Calculated properties

Nb3Si [Pm-3m] was studied in LDA (remark: doubtful: the cell is unstable against strain in DFT), where its elastic stiffness coefficient c11 equals 131.5 GPa, its elastic stiffness coefficient c12 equals 235.1 GPa and its elastic stiffness coefficient c44 equals 82.03 GPa.
ordered Mg0.5Cd0.5S0.5Se0.5 [R3m] (-2.4% [0001] uniaxial strain) was studied in GGA-PBEsol, where its volume per atom equals 25.1 Å³/atom.
WSSe [P-3m1] (under biaxial strain of -2% in the (0001) plane) was studied in PBE+D3(BJ) (remark: doubtful: the gap is so narrow that the bands may be inverted), where its electron band mass equals 0.58 m₀.
CrCuInAl [P4mm] was studied in PET-OMat-S (machine-learned potential) (remark: not the ground state), where its elastic stiffness coefficient c44 equals 60.91 GPa, its polycrystalline Poisson's ratio ν (Hill average) equals 0.287, its polycrystalline longitudinal elastic wave velocity vl equals 4.820 km/s, its isotropic aggregate VS equals 2.634 km/s and its elastic-constant Debye temperature TD equals 351.5 K.
CoRuSi4 [I41/amd] was studied in GGA-PBEsol, where its theoretical density equals 5.533 g/cm3, its ⟨dNN⟩ equals 2.326 angstrom, its unit-cell parameter a equals 5.543 angstrom, its unit-cell edge length c equals 10.64 angstrom and its ⟨dNN⟩ (Ru site, 8-fold coordination) equals 2.437 angstrom.
body-centered cubic Ta was studied in GGA-PBEsol, where its B0 equals 206 GPa. Experimentally, Ta (Im-3m) has a bulk modulus of 196.3 GPa.
TiPtSi2 [P4/mmm] was studied in BLYP, where its volume per atom equals 15.2 Å³/atom.
Within HSE, a sheet of NiO (remark: doubtful: this k-mesh is coarse for a metal) is found to have an electron work function of 5.10 eV.
Within SevenNet-l3i5 (machine-learned potential), PbGe9 [Imm2] is found to have an E_f of 0.06 eV/atom.
Within r²SCAN, SnGe [P63mc] (remark: without LO-TO splitting) is found to have a highest phonon wavenumber at q = 0 (without LO–TO splitting) of 237 cm⁻¹.
Sc2InN3 [Immm] (-3.6% strain along [100], no Poisson relaxation) was studied in GGA-PBE, where its mh* (harmonic average over directions) equals 0.562 m₀, its strain energy equals 19.75 meV atom⁻¹ and its stress along the uniaxial loading direction (positive for tension) equals -15.23 GPa.
Within r2SCAN+rVV10, SnMgSTe [R3m] (-0.5% biaxial strain in the (0001) plane) is found to have a unit-cell parameter a of 4.079 angstrom, a unit-cell edge length c of 21.12 angstrom, a theoretical density of 4.953 g/cm3, a ⟨dNN⟩ of 2.790 angstrom, a d_min(Te–first shell) of 3.015 angstrom and a maximum first-shell Te–neighbour separation r_max of 3.142 angstrom.
Within MACE-MPA-0 (machine-learned potential), Sr3Ti2SnO9 [P-3m1] is found to have a volume per atom of 12.7 Å³/atom.
corundum V2O3 [R-3c] (+1.5% biaxial strain in the (0001) plane) was studied in GGA-PBE, where its net magnetic moment μ equals 0.44 μB/atom.
ordered Mg0.4Zn0.6O [Immm] (P = 4 GPa) was studied in GGA-PBE, where its volume per atom equals 10.8 Å³/atom.
wurtzite AlN (+1.2% [0001] uniaxial strain) was studied in GGA-PBEsol (remark: without LO-TO splitting), where its highest phonon wavenumber at q = 0 (without LO–TO splitting) equals 707 cm⁻¹. As measured, AlN (F-43m) has a highest zone-centre phonon of 646 cm⁻¹ (film, infrared spectroscopic ellipsometry).
Within GGA-PBEsol, CuAu-ordered Ga0.5Al0.5N [P-4m2] (-1% [001] uniaxial strain) is found to have a low-frequency dielectric constant of 9.3.
ordered Si0.5Ge2.5N4 [I-4] (under biaxial strain of +1% in the (001) plane) was studied in PET-OMAD-S (machine-learned potential), where its strain energy equals 1.716 meV atom⁻¹ and its mean in-plane normal stress in the tension-positive convention equals 2.518 GPa.
Within WC, Hf2Zr2C3N [R-3m] (under biaxial strain of +0.8% in the (10-10) plane) is found to have a density of states within about 0.2 eV of the Fermi energy of 0.173 states/eV per atom.
LiSbWO6 [Imma] was studied in r²SCAN (remark: doubtful), where its mh* (harmonic average over directions) equals 2.562 m₀.
Al6PN5 [P31m] was studied in PET-OMAD-S (machine-learned potential), where its arithmetic mean of the Voigt and Reuss shear moduli equals 92.21 GPa, its Young's modulus (Voigt–Reuss–Hill average) equals 233.6 GPa, its elastic stiffness coefficient c11 equals 300.3 GPa, its elastic stiffness coefficient c12 equals 120.7 GPa, its elastic stiffness coefficient c13 equals 89.23 GPa and its elastic stiffness coefficient c33 equals 303.7 GPa.
ordered Zn0.5Hg0.5Se0.75Te0.25 [Pm] (+1.2% [100] uniaxial strain) was studied in Stillinger-Weber (force field), where its strain energy equals 0.847 meV atom⁻¹ and its stress along the uniaxial loading direction (positive for tension) equals 0.857 GPa.
Within PBE+U, BaAgMnF6 [Cc] is found to have a maximum spin magnetic moment on a single atom of 3.850 μB.
Within r²SCAN, MoNiSi2 [P21] is found to have a computed band gap of 0.00 eV.